Computed values

| compound | symmetry | system | functional | remark | theoretical band gap Eg [eV] | experiment |
|---|---|---|---|---|---|---|
| (100) ordered Hf0.5Ti0.5O2 surface | P-421m, #113 | slab thickness = 7.0 Å | DFT (LDA) | - | 2.6 | Hf0.5Ti0.5O2 (orthorhombic, Pbcn): optical gap 3.42 eV (film, annealed, indirect allowed transition, XPS Hf:Ti 0.38:0.62, optical absorption) |
| (110) lanthanum trihydride surface | Fm-3m, #225 | slab thickness = 9.7 Å | DFT (r2SCAN) | - | 1.0 | bulk LaH3 (Fm-3m): optical gap 1.87 eV |
| (11-20) CuPt-ordered In0.5Ga0.5Sb surface | R3m, #160 | slab thickness = 4.5 Å | PBE+D4 | - | 1.0 | bulk In0.5Ga0.5Sb (alloy, F-43m): band gap 0.34 eV |
| vanadium dioxide(R) | - | - | vdW-DF-cx | - | 0.0 | VO2 (phase not stated): optical gap 0.6 eV (threshold of d-d transitions, semiconducting phase, optical absorption) |
| (110) ordered Hf0.5Zr0.5N surface | P4/mmm, #123 | slab thickness = 6.8 Å | DFT (LDA) | - | 0.0 | - |
| CrSiTe3 | R-3 | sheet, 3 layers | LDA (VWN) | - | 0.5 | bulk CrSiTe3 (layered rhombohedral R-3): band gap 0.4 eV (single crystal, 300 K, UV-visible absorption) |
| alpha-quartz silica | P3221, #154 | - | PBE+D3 | - | 5.9 | band gap 9.0 eV (quartz, approximate) |
| ordered W0.5Mo0.5TeS | - | 2D form | hybrid DFT (HSE06) | - | 0.0 | - |
| W4MoS10 | Cm | - | PBE+D3(BJ) | - | 0.9 | - |
| rock-salt lead telluride | Fm-3m, #225 | - | HSE06@PBE | - | 0.9 | band gap 0.31 eV (cubic, 298 K) |
| tetragonal germanium dioxide | - | - | LAK | - | 2.2 | band gap 4.68 eV (rutile, 10 K, optical absorption) |
| CuAu-ordered Al0.5Ga0.5As | - | - | DFT-PBE | - | 0.9 | - |
| WSSe | Imm2, #44 | 2D form, N = 2 layers | DFT-PBE | - | 1.3 | WSSe (P3m1): optical gap 1.89 eV (film, 1 layer, 4 K, reflectance contrast and photoluminescence) |
| 3R-tungsten disulfide | - | 2D form, N = 2 layers | PBE+D3(BJ) | - | 1.4 | WS2 (R3m): optical gap 2.02 eV (film, 1 layer, photoluminescence band centre) |
| WNbTa2O8 | Pmmm, #47 | - | DFT (r2SCAN) | - | 0.0 | - |
| (110) B1 barium oxide surface | - | slab thickness = 11.9 Å | r2SCAN+D3(BJ) | - | 2.0 | bulk BaO (NaCl structure, Fm-3m): band gap 3.98 eV (2 K, direct, at X) |
| Ge2STe | Cm | (010) surface, 6.0 Å film | HSE06@PBE | - | 1.2 | - |
| HfTiGeSi3 | C2 | - | RPBE | - | 0.0 | - |
| (010) ordered Ga0.4Al0.6 surface | C2/m, #12 | slab thickness = 5.9 Å | DFT (r2SCAN) | - | 0.0 | - |
| berndtite (tin disulfide) | P-3m1, #164 | - | PBE+D3(BJ) | - | 1.2 | band gap 2.1 eV (n-type) |
| In4Ga2P3Sb3 | C2 | - | DFT (LDA) | doubtful: the gap is so narrow that the bands may be crossed or inverted | 0.1 | - |
| (001) trirutile-type magnesium tantalate surface | - | slab thickness = 9.2 Å | PBE0@PBE | - | 5.3 | bulk MgTa2O6 (P42/mnm): band gap 4.28 eV (absorption edge in optical transmission) |
| AlScGaInO6 | Cm, #8 | - | DFT-PBE | - | 2.9 | - |
| GeSb2Se2Te2 | R3m, #160 | 2D form, 1L | HSEsol | - | 0.8 | - |